## LaAlSeS (Pm, monoclinic), +1.6% biaxial strain in the (001) plane
HISS results
volume per atom: 24.1 Å³ per atom

## ordered VNiGe0.5Si0.5 (P4mm, tetragonal)
r2SCAN-L results
volume per atom: 12.6 Å³ per atom

## La2Y3LiS8 (P1, triclinic)
r2SCAN results
volume per atom: 21.9 Å³ per atom

## AgIrS2 (R-3m, rhombohedral)
r2SCAN results
volume per atom: 19.6 Å³ per atom

## TiTa2Pt (Ama2)
HISS results
volume per atom: 16.6 Å³ per atom

## CaAu2Ge2 (I4/mmm, tetragonal)
MACE-MPA-0 (machine-learned potential) results
volume per atom: 21.3 Å³ per atom
observed: volume = 20.08 Å³/atom (diffraction)

## Sc3Ga (I4/mmm, tetragonal)
PBEsol results
volume per atom: 20.3 Å³ per atom

## Ni2Li (P-3m1, trigonal)
PET-OMat-S (machine-learned potential) results
volume per atom: 11.1 Å³ per atom

## MoSi2C3 (P3m1, trigonal)
HSE06 results
volume per atom: 11.1 Å³ per atom

## Ni9Cu2Ag (C2/m)
r2SCAN results
volume per atom: 11.2 Å³ per atom

## Cu2ZnSiSSe3 (Cm, monoclinic), +0.8% biaxial strain in the (001) plane
LDA results
volume per atom: 19.6 Å³ per atom

## AcSCl (F-43m, cubic), +0.5% biaxial strain in the (111) plane
BEEF-vdW results
volume per atom: 29.9 Å³ per atom

## LaLuO3 (P-6m2)
PBEsol results
volume per atom: 19.6 Å³ per atom

## ZrAgZn (P-6m2, hexagonal)
PBEsol results
volume per atom: 17.2 Å³ per atom

## ordered Rb1.5K0.5S (P-4m2, tetragonal)
PBEsol results
volume per atom: 36.6 Å³ per atom

## scheelite strontium tungstate, -1.5% uniaxial strain along [110]
MACE-MPA-0 (machine-learned potential) results
volume per atom: 15.4 Å³ per atom

## Cu2HgSnSe3Te (Cm), -1% biaxial strain in the (010) plane
r2SCAN results
volume per atom: 25.7 Å³ per atom

## Rb2Ca2SbBi (P4mm, tetragonal)
r2SCAN results
volume per atom: 42.1 Å³ per atom

## Sr4Ga6O12Te (I-43m)
HSE06 results
volume per atom: 19.4 Å³ per atom

## La2AlNiO6 (C2/m, monoclinic)
r2SCAN results
volume per atom: 11.2 Å³ per atom

## WAl2 (Cmcm, orthorhombic), at 6 GPa
optB86b-vdW results
volume per atom: 14.6 Å³ per atom

## Pd2In2Sn (P-3m1, trigonal)
GAM results
volume per atom: 21.8 Å³ per atom

## ordered In0.5Ga0.5Sb (P-4m2, tetragonal), 4 + 4 superlattice
SOGGA results
volume per atom: 31.2 Å³ per atom

## AsPTe3 (Cm, monoclinic)
PET-OMat-S+D3(BJ) (machine-learned potential) results
volume per atom: 26.5 Å³ per atom

## CaF2-type platinum dialuminide, -1.2% uniaxial strain along [111]
MS1 results
volume per atom: 17.1 Å³ per atom
observed: unstrained PtAl2 (Fm-3m): volume = 17.20 Å³/atom (diffraction)

## ordered W0.5Mo0.5Pt (P4/mmm, tetragonal)
r2SCAN results
volume per atom: 15.2 Å³ per atom

## NbWVC3 (Amm2, orthorhombic)
MS-B86bl results
volume per atom: 10.4 Å³ per atom

## Ir2In2B (Immm, orthorhombic), at 1.5 GPa
PBEsol results
volume per atom: 15.5 Å³ per atom

## AgZn3 (I4/mmm)
PBEsol results
volume per atom: 14.5 Å³ per atom

## silicon carbide (Cmmm, orthorhombic), at 8 GPa
rev-vdW-DF2 results
volume per atom: 13.6 Å³ per atom
observed: SiC (R3m) at ambient pressure: volume = 10.33 Å³/atom (diffraction)

## 211 MAX phase vanadium aluminum carbide, -1% uniaxial strain along [11-20]
PET-MAD-S 1.6 (machine-learned potential) results
volume per atom: 11.8 Å³ per atom

## NiTi (P21/m), +1% uniaxial strain along [100]
PET-OMAD-S (machine-learned potential) results
volume per atom: 13.3 Å³ per atom
observed: unstrained NiTi (P21/m): volume = 13.70 Å³/atom (diffraction)